How well do first-principles methods describe Hg3AsS4Cl (P63mc)?

Lattice constant a
- calculated, DFT-HSE06: 7.491 Å
- calculated, DFT-r2SCAN: 7.511 Å
- calculated, MS2: 7.452 Å
- calculated, revTPSS: 7.495 Å
- calculated, DFT (LDA): 7.387 Å
- calculated, DFT-PBE: 7.557 Å
- calculated, vdW-DF-cx: 7.477 Å
- calculated, BEEF-vdW: 7.643 Å
- calculated, HSE06+D3: 7.44 Å
- calculated, rev-vdW-DF2: 7.537 Å
- calculated, vdW-DF3-opt2: 7.523 Å
- calculated, r²SCAN+rVV10: 7.485 Å
- calculated, DFT-PBEsol: 7.443 Å
- calculated, PBE0: 7.488 Å
- measured: 7.45 Å (single crystal, 293 K, single-crystal X-ray diffraction)

Band gap
- calculated, DFT-HSE06: 2.28 eV
- calculated, rev-vdW-DF2: 1.30 eV
- calculated, HLE17, on the r²SCAN structure: 2.02 eV
- calculated, DFT (LDA): 1.28 eV
- calculated, PBE0: 3.19 eV
- calculated, GLLB-SC, on the r²SCAN structure: 2.50 eV
- calculated, BEEF-vdW: 1.53 eV
- calculated, G0W0 with spin-orbit coupling: 2.51 eV
- calculated, DFT-r2SCAN: 1.75 eV
- calculated, QSGW, on the r²SCAN structure: 3.03 eV
- calculated, PBE0, on the r²SCAN structure: 3.01 eV
- calculated, TASK, on the r²SCAN structure: 2.30 eV
- calculated, DFT-PBEsol: 1.38 eV
- calculated, DFT-PBE: 1.60 eV
- measured: 2.41 eV (optical gap, taken as an indirect gap, at room temperature, from a Tauc plot of absorption, on a single crystal)
- measured: 2.41 eV (optical absorption)

Lattice constant c
- calculated, optB86b-vdW: 8.941 Å
- calculated, DFT (LDA): 8.62 Å
- calculated, DFT-PBE: 9.982 Å
- calculated, rVV10: 8.925 Å
- calculated, optB88-vdW: 9.014 Å
- calculated, rev-vdW-DF2: 8.968 Å
- calculated, SCAN: 9.236 Å
- calculated, DFT-PBEsol: 8.964 Å
- calculated, r²SCAN0: 9.304 Å
- calculated, PBE+D3: 8.844 Å
- calculated, DFT-HSE06: 9.808 Å
- calculated, LAK: 9.343 Å
- calculated, DFT-r2SCAN: 9.263 Å
- calculated, PBE0: 9.747 Å
- measured: 9.003 Å (hexagonal)